Calculated properties

According to PBE+D4, BN [F-43m] (+3% uniaxial strain along [111], other dimensions held) (remark: without LO-TO splitting) has a highest-frequency Γ mode without LO–TO splitting of 1039 1/cm. When unstrained BN (zinc blende (cubic), F-43m) is measured, the highest zone-centre phonon is 1056 cm⁻¹ (Raman scattering).